Computed values

SrMgPt2Si2 [P-3m1], point defect V_Sr^0, 54-atom supercell, referenced to the pure elements by PBEsol → defect formation energy 3.83 eV
HfPo(11-20) slab [P63/mmc], thickness t = 5.6 Å by HSE06 → N(E) within ~0.4 eV of EF 0.496 states/eV per atom
wurtzite GaP [P63mc] by LDA → calculated E_gap 1.25 eV [expt.: GaP (P63mc): band gap 2.19 eV (nanostructure, film, 10 K, photoluminescence excitation)]
IrCuIn4 [Fmmm], point defect Ni_Cu, 1-in-4 replacement by PBEsol → N(E) within ~0.4 eV of EF 0.492 states/eV per atom
Ta2WMoC4(11-20) slab [P3m1], thickness t = 7.4 Å by MACE-MPA-0 (machine-learned potential) → surface energy γ 2.78 J/m²
Mo3VSe8 [Pmm2], neutral Mo vacancy (site 3 of 3), 24-atom cell by r²SCAN+rVV10 → avg. 1NN radial relaxation around the defect (+ outward, − inward) -0.018 angstrom, largest host-atom relaxation distance 0.027 angstrom
AgCu2BiF8 [I422], point defect Ag_Cu^0, 24-atom supercell, referenced to the pure elements by SCAN+rVV10 (remark: doubtful: it includes the strain energy of another functional's geometry) → defect formation energy 2.50 eV
Ti2RhPtCuAgAl2 [I-4] by LDA → N(E) within ~0.4 eV of EF 0.588 states/eV per atom
Sn3Ge5Te8 [Cm] by rev-vdW-DF2 → density 6.110 g/cm³, mean nearest-neighbour (NN) spacing 2.824 angstrom, lattice parameter along the a axis 9.209 angstrom, b-axis length 8.604 angstrom, unit cell dimension c 11.94 angstrom, lattice angle β of the conventional cell 90.46 degrees
Y2ZrPd9 [P4/mmm], Pt substituting for Pd (site 4 of 4), 1 in 18 by HSE06 → N(E) within ~0.4 eV of EF 0.213 states/eV per atom
PtCu3(11-20) slab [R-3m], thickness t = 6.6 Å by PBEsol → surface energy γ 2.02 J/m²
In4AlGaP2Bi4 [C222] by LAK (remark: doubtful: it includes the strain energy of another functional's geometry) → E_form -0.12 eV/atom